Crystal & Symmetry & System & expt. & Method & Remark & Result \\
\hline
UPdIn & P-62m & - & saturation moment per atom = 0.1 μB (ZrNiAl type, single crystal, square-up +-++- structure below 8.5 K, neutron diffraction) & HSE06 & - & net spin moment 0.78 Bohr magnetons per atom \\
Ca5 Mg1 & P4/mmm & - & - & PBEsol & - & density of states within about 0.2 eV of the Fermi energy 1.221 states/eV per atom; shear modulus (VRH average) 8.72 GPa; isotropic Young's modulus in the Voigt–Reuss–Hill (VRH) scheme 22.83 GPa; single-crystal elastic constant C11 32.72 GPa; single-crystal elastic constant C12 9.38 GPa; single-crystal elastic constant C13 18.56 GPa \\
PtGe2 & Pnnm & (110) surface, 4.2 Å film & - & r²SCAN & - & density of states within about 0.4 eV of the Fermi energy 0.715 states/eV per atom \\
Hf3 S2 Se6 Zr1 & Cm & neutral Se monovacancy (site 2 of 4), vs. pure elements, 36 atoms/cell & - & PET-OMat-S+D3(BJ) (machine-learned potential) & - & formation energy E$_f$ 2.92 eV \\
Bi4 Sb2 Se3 Te6 & P3m1 & neutral Bi monovacancy (site 2 of 4), vs. pure elements, 45 atoms/cell & - & rVV10 & - & formation energy E$_f$ 2.75 eV \\
La1 N2 W1 & C2/m & - & - & r²SCAN & - & D$_{calc}$ 10.09 g/cc; average nearest-neighbor distance 2.184 Å; average distance from W to its 4 nearest neighbors 2.017 Å \\
Hf3 N1 Ti1 & Pm$\bar{3}$m & - & - & HSE06 & - & mean atomic volume 17.6 Å3/atom \\
Mg1 Pb3 Sn2 Te6 & P$\bar{1}$ & neutral Te monovacancy (next to 2 Mg, 3 Pb and 1 Sn), periodic cell with 36 atoms & - & r²SCAN & - & theoretical largest spacing between adjacent energy levels near the Fermi level 0.845 eV; theoretical HOMO-LUMO gap 0.845 eV \\
LaYSbO2 & I4mm & N substituting for O, 1 in 10 & - & r²SCAN & - & a 3.941 Å; unit-cell edge length c 13.98 Å; mean dopant-site bond length (CN = 4) 2.246 Å; atomic volume change ΔΩ/Ω$_0$ 2.044 % \\
Sr3BeN2O & P4/mmm & Mg substituting for Be, 1 in 4 & - & WC & doubtful: it includes the strain energy of another functional's geometry & energy of substitution 2.13 eV \\
VMoAs4 & Cm & P substituting for As (next to 3 As, 2 Mo and 1 V), 1 in 24 & - & r²SCAN & - & a 9.042 Å; cell parameter along the b axis 3.319 Å; unit-cell edge length c 7.549 Å; mean dopant-site bond length (CN = 6) 2.539 Å; atomic volume change ΔΩ/Ω$_0$ -0.662 % \\
YRh3B2 & P6/mmm & Al substituting for B, 1 in 12 & - & r²SCAN+SOC & - & density of states within about 0.4 eV of the Fermi energy 0.353 states/eV per atom \\
In1 Sn1 Te1 & - & isolated sheet & - & r²SCAN & - & electron affinity (EA) 4.37 eV \\
Ir2 La6 Ni1 Pt1 & R3 & substitutional Pd impurity at the Pt site, site fraction 1/4 & - & r²SCAN & - & energy of substitution 0.90 eV \\
Co1 Hf3 Ta1 Zr1 & Imm2 & - & - & SevenNet-0 (machine-learned potential) & - & K$_0$ 122 GPa \\
As1 Cu1 Ga1 Pd4 & P4/mmm & - & - & r²SCAN & - & density of states within about 0.4 eV of the Fermi energy 0.404 states/eV per atom \\
Ga6Se5S & - & neutral Se vacancy (site 4 of 5) in a sheet, 36-atom cell, from the pure elements & - & HSE06 & doubtful: it includes the strain energy of another functional's geometry & formation energy E$_f$ 2.99 eV \\
langasite-type La$_3$Ga$_5$SnO$_{14}$ & - & substitutional Ge impurity at the Ga site (site 2 of 2), site fraction 1/10 & undoped La3Ga5SnO14 (P321): band gap = 4.6 eV (UV-vis absorption edge) & PBEsol & - & theoretical largest spacing between adjacent energy levels near the Fermi level 3.220 eV; theoretical HOMO-LUMO gap 0.000 eV \\
tungsten digermanide (WGe$_2$) & I4/mmm & - & a = 3.337, c = 8.276 Å (MoSi2 type, W-rich limit of homogeneity range, quenched from 77 kbar synthesis, X-ray powder diffraction), density = 12.1 g/cm³ (MoSi2 type, X-ray density, Ge-rich limit of homogeneity range, X-ray powder diffraction) & r²SCAN & - & a 3.323 Å; unit-cell edge length c 8.183 Å; D$_{calc}$ 12.10 g/cc; average nearest-neighbor distance 2.671 Å; closest atom–atom distance 2.657 Å \\
O6 Se2 Te1 & P2$_1$/c & - & - & HSE06 & - & theoretical energy band gap 2.79 eV \\
Ca1 Hf1 O8 V2 & I$\bar{4}$m2 & (100)-oriented surface, t$_{film}$ = 10.5 Å & - & PBEsol+U & - & ionization energy 7.20 eV \\
Al6 La2 Pd1 & P$\bar{3}$m1 & (10$\bar{1}$0)-oriented surface, t$_{film}$ = 10.5 Å & - & TASK & - & theoretical energy band gap 0.00 eV \\
MgCd2HgSe4 & Pmm2 & neutral Cd-on-Hg antisite, 32-atom cell, from the pure elements & - & LDA & doubtful: it includes the strain energy of another functional's geometry & formation energy E$_f$ -0.68 eV \\
nickel aluminum oxide (NiAl$_2$O$_4$) & I4$_1$/amd & substitutional Cu impurity at the Al site, site fraction 1/8 & - & PBEsol & - & density of states within about 0.4 eV of the Fermi energy 0.439 states/eV per atom; spin polarization P close to the Fermi level -80.20 %; net spin magnetic moment per cell 9.986 μB; maximum site-projected spin moment 1.608 μB \\